* ScZrP [Pnma]: r2SCAN compression modulus 108 GPa
* ErFe2B2 [I4/mmm]: PBE compression modulus 122 GPa
* BaEuMg2Ag2 [Pmn21]: PBE compression modulus 30 GPa
* NaH (sodium hydride) [P6$_{3}$/mmc, hexagonal]: r2SCAN compression modulus 20 GPa; vs experiment: NaH (NaCl, Fm-3m): bulk modulus = 19 GPa
* KTlAg$_{2}$Se$_{2}$ [P2$_{1}$/m, monoclinic]: r2SCAN+rVV10 compression modulus 41 GPa
* TiSi2-type RuAl$_{2}$: r2SCAN compression modulus 184 GPa
* BiMnO(BO$_{3}$) [Pnma, orthorhombic]: r2SCAN+U compression modulus 66 GPa
* RbK2PdF5 [P4/mbm]: r2SCAN compression modulus 31 GPa
* Ba6Pr2Ga4O15 [Cmc21], no spin: r2SCAN compression modulus 94 GPa
* Y3Ir2PdSn3 [P-62m]: r2SCAN compression modulus 118 GPa
* Cr$_{3}$GeC [Cmcm, orthorhombic]: r2SCAN compression modulus 139 GPa
* Te$_{4}$O$_{11}$F$_{2}$ [C2/c, monoclinic]: r2SCAN compression modulus 101 GPa
* GdAg$_{2}$In [Fm-3m, cubic]: r2SCAN compression modulus 83 GPa
* LaAuSn [F-43m, cubic]: r2SCAN compression modulus 75 GPa
* ScAuAl [Pnma], no spin: r2SCAN compression modulus 115 GPa
* ThSbI [F-43m]: r2SCAN+rVV10 compression modulus 56 GPa
* ZrMn$_{2}$ [P6$_{3}$/mmc, hexagonal]: r2SCAN compression modulus 85 GPa; vs experiment: bulk modulus = 150 GPa (powder, high-pressure X-ray diffraction)
* RbAuO$_{2}$ [Cmcm, orthorhombic]: r2SCAN compression modulus 32 GPa
* MgAgAu [P63/mmc]: r2SCAN compression modulus 91 GPa
* Hg$_{2}$O (mercury(I) oxide) [P2/c, monoclinic]: r2SCAN+rVV10 compression modulus 47 GPa
* YbAuGe [P6$_{3}$/mmc, hexagonal]: r2SCAN compression modulus 74 GPa
* TiCrGe [P-62m, hexagonal], nonmagnetic calculation: r2SCAN compression modulus 178 GPa
* CaAs$_{2}$O$_{6}$ [P-31m, trigonal]: PBE compression modulus 116 GPa
* Sm$_{2}$TiN$_{3}$ [P-3m1, trigonal]: PBE compression modulus 177 GPa